DFT results

At the r²SCAN level, Ti2MoZr6N3 (C2/m) shows a distance from molybdenum to the closest atom in its first coordination shell of 2.060 Å and a maximum first-shell Mo–neighbour separation r_max of 2.060 Å.
At the PBEsol level, orthorhombic Co1 Mn3 Si4 Tb2 (C222) shows a net magnetization of 1.68 Bohr magnetons per atom.
At the r2SCAN+D3(BJ) level, monoclinic Bi1 Ga1 Se2 Te1 (P2_1/m) (pressure: 3 GPa) (remark: without LO-TO splitting) shows a maximum zone-center phonon frequency (no LO-TO splitting) of 238 1/cm.
At the r²SCAN level, rhombohedral ordered In0.4Ga0.2Al0.4P (R3m) shows a conduction-band effective mass of 0.16 m₀.
According to HSE06, wolframite-type NiMoO4 (P2/c) (+1% biaxial strain in the (010) plane) (remark: not the ground state; without LO-TO splitting) has a maximum zone-center phonon frequency (no LO-TO splitting) of 890 1/cm. Experimentally, unstrained NiMoO4 (P2/c) has a highest zone-centre phonon of 852 cm⁻¹ (polycrystal, 295 K, Raman spectroscopy).
According to PBEsol, rhombohedral Fe1 Ti2 V3 (R-3m) has a K0 of 186 GPa.
According to HSE12, tetragonal Al1 Sc1 Zr2 (P4/mmm) has an elastic constant C33 of 133.4 GPa, an elastic constant C44 of 59.30 GPa, a ν (Hill average) of 0.304, a longitudinal sound velocity vl (polycrystalline) of 5.357 km s⁻¹, a polycrystalline transverse sound velocity of 2.845 km s⁻¹ and a θD from elastic constants of 343.0 K.
According to PBEsol, LaSi2 (P6/mmm) has a density of states N(E) averaged over approximately EF ± 0.4 eV of 0.630 states/eV per atom, a direction-averaged ωp of 6.098 eV, an ab-plane unscreened plasma frequency of 6.676 eV, a c-axis Drude plasma frequency of 4.737 eV, a ρ0λ averaged over transport directions of 8.571 10⁻¹⁶ Ω m² and a ρ0λ within the basal plane of 7.369 10⁻¹⁶ Ω m².
At the r²SCAN level, tetragonal ordered CaSnSb0.5P0.5 (P4mm) shows a density of 4.520 g/cm^3, an average nearest-neighbor distance ⟨dNN⟩ of 2.730 Å, a cell length a of 4.321 Å, a unit cell dimension c of 9.252 Å and an avg. 1NN shell distance (Sb site) of 2.739 Å.
According to PBEsol, monoclinic Hf1 K2 Pb1 Te4 (P2/m) has a computed Eg (direct) of 0.394 eV.
At the HSE06 level, trigonal Mg1 Se2 Sn1 (P-3m1) (lattice fixed to that of MgGeSe2) shows a computed band gap Eg of 0.37 eV.
According to r²SCAN, monoclinic As1 Ga1 In3 N2 Sb1 (Cm) has a V/N of 21.0 A^3/atom.
At the r2SCAN+D3(BJ) level, hexagonal Ba2 Ca1 Cl6 (P-62m) shows a conduction-band effective mass of 0.58 m₀.
According to PBEsol on HSE06 bands with spin–orbit coupling, GaBNP (P3m1) (at 6 GPa) has a 300 K electron mobility averaged over x, y and z of 1095 cm²/(V s), a basal-plane electron mobility at 300 K of 947.9 cm²/(V s), a μe,∥c (300 K) of 1388 cm²/(V s), a directionally averaged hole mobility at 300 K of 233.5 cm²/(V s), a hole mobility in the ab plane at 300 K of 304.8 cm²/(V s) and a μh along c at 300 K of 90.83 cm²/(V s).
According to r2SCAN+rVV10, monoclinic Hf1 S4 Se2 Sn2 (Cm) ((001)-plane biaxial strain: -2.4%) has a computed band gap Eg of 0.66 eV.
According to r²SCAN, monoclinic Ni1 V5 (P2/m) ((001)-plane biaxial strain: +0.5%) has a V/N of 12.8 A^3/atom.
At the HSE06 level, tetragonal ordered Al0.5Ga1.5PN (I4/mmm) shows a formation enthalpy of 0.27 eV/atom.
At the DD-r2SCANH level, Cu2ZnSiS4 (Pc) shows a computed band gap Eg of 3.27 eV. In experiments on Cu2ZnSiS4 (orthorhombic, wurtzite-derived, Pmn21), the band gap is 3.04 eV.
At the PBEsol level, tetragonal ordered In0.2Ga0.4Al0.4As (I-4m2) (uniaxially strained by +3% along [110], zero transverse strain) (remark: without LO-TO splitting) shows a maximum zone-center phonon frequency (no LO-TO splitting) of 361 1/cm.
According to LDA, SnSi3 (Pmmn) has a lowest optical-branch frequency at the BZ center (negative for an imaginary mode) of 69.04 1/cm.
According to PBEsol, cubic Cl6 Fr2 K1 Y1 (Fm-3m) has a K0 of 18 GPa.
At the HSE06 level, orthorhombic Sc1 Si2 (Cmcm) (remark: without LO-TO splitting) shows a maximum zone-center phonon frequency (no LO-TO splitting) of 451 1/cm.
According to HSEsol, hexagonal B6 Mg1 Nb2 (P6/mmm) has a lowest optical-branch frequency at the BZ center (negative for an imaginary mode) of 253.7 1/cm.
At the r²SCAN level, trigonal C2 N1 Ti3 (P-3m1) (+1.6% uniaxial deformation along [1-100]) shows a cell length a of 3.070 Å, a unit cell dimension c of 7.429 Å, a density of 5.022 g/cm^3, an average nearest-neighbor distance ⟨dNN⟩ of 2.134 Å, a distance from nitrogen to the closest atom in its first coordination shell of 2.159 Å and a maximum first-shell N–neighbour separation r_max of 2.189 Å.